formula; symmetry; system; theory; remark; result; measured
Ti2ZrVGe2; P-4m2; -; HSEsol; without LO-TO splitting; top optical phonon 350 cm⁻¹; -
rhombohedral Se2 Sm1 Tl1; R-3m, no. 166; -; HSE; -; volume 30.4 Å³ per atom; -
monoclinic Ag1 Cu2 Fr1 Se2; C2/m, no. 12; +2% (010) biaxial strain; r2SCAN+D3(BJ); -; volume 31.8 Å³ per atom; -
tetragonal C2 Cr1 Mo1 Ti1 V1; P4mm, no. 99; -; vdW-DF3-opt1; -; volume 11.0 Å³ per atom; -
tetragonal Al1 Ga2 In1 Sb4; I-42m, no. 121; -; r2SCAN+SOC; -; energy of formation -0.24 eV per atom; -
In2AlPSb2; Cm; -; r²SCAN; -; hole mass (harmonic mean over directions) 0.126 m_e; -
monoclinic Ac1 Bi1 Na2 Se4; P2/m, no. 10; -; GGA-PBEsol; -; "lowest optical phonon at the zone centre (negative if imaginary) 42.06 cm⁻¹; mean electronic relative permittivity 7.685; long-wavelength refractive index (mean over directions) 2.772"; -
tetragonal Cu2 O2 Sr1; I4_1/amd, no. 141; -; rigid-ion Morse (force field); doubtful: it relaxed to a cell whose proportions differ from the given one's by over 8%; volume 13.7 Å³ per atom; -
triclinic Ag1 In1 Mn1 S3; P1, no. 1; +1% (001) biaxial strain; HSE; -; volume 24.2 Å³ per atom; -
tetragonal Cu1 In3 Sr1; I4mm, no. 107; keeping the LaCuIn3 lattice; r²SCAN; -; "resistivity from phonons at 300 K (in the basal plane) 10.32 μΩ cm; resistivity from phonons at 300 K (along c) 11.49 μΩ cm; electron-phonon coupling constant λ 0.336; electrons' mean free path at 300 K 13.38 nm"; -
CaClI; C2/m; +3% uniaxial strain along [001], other dimensions held; PBEsol+D3; without LO-TO splitting; top optical phonon 240 cm⁻¹; -
orthorhombic Cd1 Hg2 S1 Te3 Zn1; Amm2, no. 38; -0.8% (001) biaxial strain; B3PW91; -; calculated smallest direct gap 1.008 eV; -
MgPb3Sn2S6; P3m1; -; PET-OMAD-S (machine-learned potential); -; lowest optical phonon at the zone centre (negative if imaginary) 30.46 cm⁻¹; -
BaSr5O2S4; Cm; -; GGA-PBEsol; -; "longitudinal speed of sound in a polycrystal 4.727 km/s; transverse speed of sound in a polycrystal 2.633 km/s; elastic Debye temperature 303.4 K"; -
trigonal As2 Co1 O6; P-31m, no. 162; -; EV93; not the ground state; largest spin moment on one atom 2.684 μB; ordered moment = 2.66 μB (for Co, low-temperature neutron powder diffraction)
spinel cadmium indate; Fd-3m, no. 227; -; PBEsol+D3(BJ); -; calculated band gap 0.96 eV; -